Simulation summary

ordered Hf$_{0.5}$Ti$_{0.5}$O$_2$ (P$\bar{4}$m2) by DFT-PBE => volume 10.8 Å³ per atom
rock-salt SSn, in the SnSe lattice by DFT (LDA) => longitudinal speed of sound in a polycrystal 4.112 km/s, transverse speed of sound in a polycrystal 2.487 km/s, elastic Debye temperature 278.0 K [measured: unstrained SSn (Pnma): longitudinal speed of sound 3715 m/s (ultrasonic pulse echo), transverse speed of sound 1701 m/s (ultrasonic pulse echo); unstrained SSn (phase not stated): Debye temperature 270 K (80 K)]
Hf3ZrN4 (C2/m) by MACE-MPA-0 (machine-learned potential) => formation energy -1.81 eV per atom
KRu4O8 (I4/m), +1% uniaxial strain along [001] by DFT-PBE => lattice constant a 9.906 Å, lattice constant c 3.196 Å, density 6.050 g/cm³, mean distance to the nearest neighbour 2.041 Å, shortest distance from Ru to its first shell of neighbours 1.934 Å, longest distance from Ru to its first shell of neighbours 2.065 Å [measured: unstrained KRu4O8 (I4/m): a = 9.885, c = 3.127 Å (diffraction)]
TaCrAlC (P63mc) by DFT-PBEsol => density 8.998 g/cm³, mean distance to the nearest neighbour 2.183 Å, lattice constant a 2.972 Å, lattice constant c 13.12 Å, mean distance from the Ta site to its 3 nearest neighbours 2.158 Å
Tl-2201 (Ba$_2$CuO$_6$Tl$_2$) (I4/mmm) by SCAN (remark: doubtful) => density of states within about 0.4 eV of the Fermi level 0.114 states/eV per atom
O$_4$TaTi (P$\bar{4}$m2) by PET-OMat-S (machine-learned potential) => volume 10.4 Å³ per atom
HfTiSi4 (F222), +2% uniaxial strain along [001] by DFT-PBE => lattice constant a 4.917 Å, lattice constant b 8.462 Å, lattice constant c 8.927 Å, density 6.057 g/cm³, mean distance to the nearest neighbour 2.628 Å, shortest distance from Si to its first shell of neighbours 2.610 Å
HMnO$_2$ (Pnma), input cell: Pmc21, No. 26 by MACE-MPA-0 (machine-learned potential) (remark: not the ground state) => energy relative to the P21/c structure -1.54 meV/atom
InGa5N6 (Cm), +3% biaxial strain in the (001) plane by DFT-PBEsol => lattice constant a 12.31 Å, lattice constant b 3.330 Å, lattice constant c 7.554 Å, density 6.098 g/cm³, mean distance to the nearest neighbour 1.976 Å, shortest distance from N to its first shell of neighbours 1.949 Å
Sn4Ge9Pb3 (P3m1) by PET-OMAD-S (machine-learned potential) (remark: without LO-TO splitting) => highest zone-center phonon frequency 250 cm⁻¹
ordered Mg$_{0.5}$Zn$_{0.5}$O (R3m) by HSE06@PBE => calculated smallest direct gap 3.454 eV [measured: Mg0.5Zn0.5O (alloy, P63mc): band gap 4.5 eV (film)]